Simulation summary

Within HSE06@PBE, M'-yttrium orthotantalate is found to have a computed bandgap of 5.94 eV. When it is measured, the optical gap is 5.1 eV (at an unstated temperature, from absorption and luminescence, on a powder).

GaBAsSb (R3m) was studied in HSE06@PBE, where its computed bandgap equals 1.18 eV.

The (001) surface of FeSe2 (Pa-3) (11.4 Å film) was studied in DFT (PBEsol) (remark: doubtful), where its computed bandgap equals 0.23 eV. Experimentally, bulk FeSe2 (orthorhombic, Pnnm) has a band gap of 1.0 eV.

Within MS2, the (11-20) surface of Al5PAs4 (R3m) (4.0 Å film) is found to have a computed bandgap of 2.36 eV.

Within revPBE+D3(BJ), Cd2TeSe (P-4m2) is found to have a computed bandgap of 0.60 eV.

Within PBE0@PBE, NaHFCl(112̄0) surface (R3m) (t_film = 8.1 Å) is found to have a computed bandgap of 7.05 eV.

geikielite (magnesium titanium trioxide) was studied in DFT (PBE), where its computed bandgap equals 3.64 eV. In the lab, it shows a band gap of 3.7 eV (geikielite).

silicon(IV) oxide(100) surface (I4₁/amd) (t_film = 7.0 Å) was studied in HSE06@PBE, where its computed bandgap equals 6.42 eV. In experiments on bulk SiO2 (quartz, P3121), the band gap is 9.0 eV (approximate).

Ga₃AlP₂As₂(010) surface (Cm) (t_film = 9.8 Å) was studied in HSE06@PBE, where its computed bandgap equals 1.47 eV.

The (111) surface of L12 Pt3Ni (Pm-3m) (6.7 Å film) was studied in DFT (PBE) (remark: not the ground state), where its computed bandgap equals 0.00 eV.

lithium metaborate(010) surface (P2₁/c) (t_film = 4.4 Å) was studied in r2SCAN meta-GGA (remark: doubtful: the cell's symmetry or starting geometry may have kept it from a lower structure), where its computed bandgap equals 6.08 eV. Experiment gives bulk LiBO2 (P21/c) an optical gap of 7.56 eV (vacuum-UV transmission cutoff).

The (001) face of Rh-Cu compound RhCu₂ (I4/mmm) (t_film = 5.5 Å) was studied in PW91, where its computed bandgap equals 0.00 eV.

Within r²SCAN+D3(BJ), an ultrathin sheet of zinc(II) iodide (P4₂/nmc) (2-layer-thick film) is found to have a computed bandgap of 3.12 eV. Experimentally, bulk ZnI2 (I41/acd) has a band gap of 4.75 eV.

An ultrathin sheet of HfTiS₂Se₂ (P2/m) (1-layer slab) was studied in r²SCAN+D3(BJ), where its computed bandgap equals 0.35 eV.

Zn2SSe (P-4m2) was studied in DFT (PBE), where its computed bandgap equals 1.68 eV.

An ultrathin sheet of hexagonal gallium monotelluride (1-layer slab) was studied in HSE06@PBE, where its computed bandgap equals 2.07 eV. Measurements on GaTe (P63/mmc) find a smallest direct gap of 1.45 eV (film, optical transmission).

Within HSE06@PBE, the (010) surface of Nb2O5 (Pmmn) (6.4 Å film) is found to have a computed bandgap of 3.71 eV. Measurements on Nb2O5 (phase not stated) find a band gap of 3.4 eV (n-type).

Within DFT (PBEsol), the (111) surface of GdPt3 (Pm-3m) (11.8 Å film) is found to have a computed bandgap of 0.00 eV.

KRbSeBr6 (I-4m2) was studied in HSEsol, where its computed bandgap equals 2.57 eV.

Within DFT (PBEsol), In₂Ga₃AsN₄ (P1) is found to have a computed bandgap of 0.22 eV.

Within HSE06 hybrid DFT, the (110) surface of Ge2N2O (Imm2) (5.9 Å film) is found to have a computed bandgap of 2.64 eV.

In₃GaP₂As₂(010) surface (Cm) (t_film = 8.3 Å) was studied in MS2, where its computed bandgap equals 1.35 eV.

An ultrathin sheet of indium gallium sulfide (InGaS₂) (R3m) (1-layer slab) was studied in PBE+D3(BJ), where its computed bandgap equals 2.01 eV.

An ultrathin sheet of HfZrSe₃Te (Pm) (1-layer slab) was studied in DFT (PBE), where its computed bandgap equals 0.00 eV.